At the AM05 level, CN3Ti3V (Pmm2) shows a calculated energy band gap of 0.00 eV.
At the PBEsol level, the yttrium indium carbide Y2InC (R-3m) shows a bulk resistivity at room temperature of 52.7 micro-ohm cm.
At the OFR2 level, NbIr (P4/mmm) (-1.5% uniaxial strain along [100]) shows a volume of 15.5 Å³ per atom. Experiment gives unstrained NbIr (P4/mmm) a volume of 15.67 Å³/atom (diffraction).
According to PBEsol, Ba2CaWO6 (C2/m) has a direction-averaged optical dielectric constant of 4.585 and a long-wavelength index of refraction (isotropic average) of 2.141.
At the BEEF-vdW level, the barium palladium phosphide BaPd2P4 (I4/mmm) (at the lattice parameters of BaNi2P4) shows a DOS within ~0.2 eV of EF of 0.265 states/eV per atom.
At the r2SCAN+D3(BJ)-ATM level, the calcium tantalum nitride Ca2TaN3 (C2/c) shows a hole effective mass mh* harmonically averaged over directions of 0.554 m₀.
According to r2SCAN, Al3BP3Sb (Amm2) has a me* of 0.37 m₀.
According to PBEsol, Rh5Ni intermetallic (P4/mmm) (-1% axial strain in the [001] direction) has a lowest Γ-point phonon frequency excluding acoustic modes (imaginary reported as negative) of 103.6 cm⁻¹.
According to MACE-MPA-0 (machine-learned potential), Y2RuAl (P4/mmm) has a volume of 21.9 Å³ per atom.
At the PBEsol level, the magnesium titanium aluminum carbide MgTi4AlC2 (P-6m2) (at the lattice parameters of MgV4AlC2) shows a DOS within ~0.2 eV of EF of 0.635 states/eV per atom.
At the r2SCAN level, CuAu-type CuInS2 shows a me* of 0.08 m₀. Measurements on CuInS2 (I-42d) find an electron mass of 0.16 m_e.
According to HSE06, the cadmium mercury zinc sulfide CdHg3ZnS5 (R3m) (under an applied pressure of 0.5 GPa) has a calculated energy band gap of 0.93 eV.
At the SevenNet-0 (machine-learned potential) level, Mg2Pd3Zn intermetallic (P4/mmm) (remark: doubtful: it relaxed to a cell whose proportions differ from the given one's by over 8%) shows a bulk modulus B of 110 GPa.
At the r2SCAN level, the cesium rubidium gold oxide CsRbAu2O4 (Amm2) (under an applied pressure of 3 GPa) shows a calculated energy band gap of 1.85 eV.
According to r2SCAN, Sc2MoAl5 intermetallic (I4mm) has a ΔEf of -0.37 eV atom⁻¹.
At the PET-MAD-S 1.6 (machine-learned potential) level, InAl5P3Bi3 (P3m1) shows a bulk modulus B of 56 GPa.
At the HSE06 level, In2BaCl2Br2 (C2/m) shows a calculated minimum direct energy gap of 3.367 eV.
According to LDA, Al2AgCu5 intermetallic (P4/mmm) (remark: doubtful: it includes the strain energy of another functional's geometry) has a ΔEf of -0.14 eV atom⁻¹.
At the r2SCAN level, the cadmium lead fluoride CdPbF6 (R-3) (under biaxial strain of -1.5% in the (0001) plane) (remark: without LO-TO splitting) shows an ω_max(Γ) of 540 cm⁻¹.
According to BLYP, the tin zinc telluride SnZn3Te4 (P-43m) has a DOS within ~0.2 eV of EF of 0.209 states/eV per atom.
At the LDA level, CdAu5Al (P4/mmm) shows a DOS within ~0.2 eV of EF of 0.303 states/eV per atom.
At the r2SCAN+D3(BJ) level, As2CuSb (I-42d) shows a DOS within ~0.2 eV of EF of 0.094 states/eV per atom.
At the HSE06 level, V4Cr intermetallic (R-3m) (strained +2.25% in shear between [11-20] and [0001]) shows a calculated energy band gap of 0.00 eV.
At the PET-OMAD-S (machine-learned potential) level, SrAg5 (F-43m) shows a ΔEf of -0.14 eV atom⁻¹.
At the HSEsol level, galena (PbS) (Fm-3m) (+3% axial strain in the [110] direction) shows a calculated energy band gap of 0.50 eV. In experiments on unstrained PbS (Fm-3m), the band gap is 0.4 eV (bulk).
According to PBEsol, PSTe (C2/m) (remark: doubtful: the cell is unstable against strain in DFT) has a modulus of rigidity (Hill average) of 13.47 GPa, a Young's modulus (Voigt–Reuss–Hill average) of 34.93 GPa, an isotropic Poisson ratio (VRH) of 0.296, an aggregate compressional wave velocity VP of 3.262 km s⁻¹, a speed of sound (shear waves, polycrystal) of 1.754 km s⁻¹ and a Debye temperature ΘD from the average sound velocity of 201.8 K.
According to PBEsol, ordered KI0.5Br1.5 (C2/m) has a direction-averaged optical dielectric constant of 2.944 and a long-wavelength index of refraction (isotropic average) of 1.716.
At the LDA level, Nb5Ni intermetallic (Cmmm) (under an applied pressure of 5 GPa) shows a DOS within ~0.2 eV of EF of 0.974 states/eV per atom.
At the PBEsol level, the barium lead fluoride BaPbF6 (R-3m) shows a ΔEf of -2.71 eV atom⁻¹.
According to r2SCAN, the cesium gold iodide Cs2AuI (P4/mmm) has a ΔEf of -1.12 eV atom⁻¹.
According to r2SCAN, CoPt2NiAl4 intermetallic (Cmmm) has a density ρ of 9.871 g/cm³, an average distance from each atom to its closest neighbor of 2.522 Å, a lattice constant a of 6.059 Å, a lattice parameter b of 12.01 Å, a c of 2.846 Å and an average distance from the Co site to its 14 nearest neighbors of 2.685 Å.
At the PBEsol+DMFT level, ordered W0.625Mo0.375 (Pm) shows a calculated energy band gap of 0.00 eV.